Simulation summary

MACE-MPA-0 (machine-learned potential) predicts that trigonal NaCu4O4 in P-3m1, no. 164 has a mean atomic volume of 12.5 Å3/atom.

In the lab, Mo2N (I41/amd) shows a volume of 11.76 Å³/atom (diffraction). PET-OMAD-S (machine-learned potential) predicts that rhombohedral Mo2N in R-3m, no. 166 has a mean atomic volume of 11.6 Å3/atom.

SevenNet-l3i5 (machine-learned potential) gives HfSn2GeO8 in P-1 a mean atomic volume of 11.9 Å3/atom.

DFT (PBE) gives CaPb in P4/mmm a mean atomic volume of 30.3 Å3/atom.

DFT (PBEsol) predicts that Zn3HgTe4 in P-43m has a mean atomic volume of 29.5 Å3/atom.

DFT (PBE) predicts that monoclinic Pb3ZrHfSnO9 in Cm, no. 8 has a mean atomic volume of 14.8 Å3/atom.

SevenNet-0 (machine-learned potential) gives tetragonal Cd5S2Se2Te in I-4m2, no. 119 a mean atomic volume of 29.6 Å3/atom.

rev-vdW-DF2 gives half-Heusler LiMgP in F-43m, no. 216 a mean atomic volume of 18.0 Å3/atom.